Computed values

* In3AlP2Sb2 (P3m1), (10-10) biaxial strain, ε = +0.5%: PET-OMAD-S (machine-learned potential) strain energy 0.360 meV atom⁻¹, mean in-plane stress σ∥ (positive = tensile) 0.429 GPa
* MnIn12 (Im-3), under 3 GPa: vdW-DF-cx net magnetic moment μ 0.25 μ_B/atom
* MgAg2ZrSe4 (I-4): DFT (LDA) conduction-band effective mass 0.75 m0
* F (fluorine) (I4/m), under 4 GPa: TASK calculated band gap 3.74 eV
* ZnScAlSe2Te2 (C2): PET-MAD-S 1.6 (machine-learned potential) (remark: without LO-TO splitting) highest-frequency Γ mode without LO–TO splitting 337 cm^-1
* Fe4CoTl5 (P4/mmm): SevenNet-l3i5 (machine-learned potential) (remark: without LO-TO splitting) highest-frequency Γ mode without LO–TO splitting 164 cm^-1
* KF2H (R-3m): PET-MAD-S 1.6 (machine-learned potential) E_f -2.43 eV per atom [experiment: KF2H (I4/mcm): formation enthalpy = -927.8 kJ/mol (298.15 K, evaluated thermochemical table)]
* NbCo4Mo (C2/m): MACE-MPA-0 (machine-learned potential) E_f 0.05 eV per atom
* Rb2CaCl2Br2 (I4/mmm): DFT (PBEsol) D_calc 3.053 g cm⁻³, average nearest-neighbor distance ⟨dNN⟩ 2.908 Å, unit-cell edge length a 5.289 Å, unit-cell edge length c 17.18 Å, average Ca-site bond length (6 nearest neighbors) 2.712 Å
* Mg2LaTaO6 (C2/m): vdW-DF2 (remark: doubtful: it includes the strain energy of another functional's geometry) E_f -3.20 eV per atom
* KBiSSe (P2/m): PET-OMAD-S+D3(BJ) (machine-learned potential) E_rel (reference: R3m ordering, 33% unlike pairs) 8.473 meV atom⁻¹
* CdHgZn2Te2Se2 (P1): hybrid DFT (HSE06) calculated band gap 1.24 eV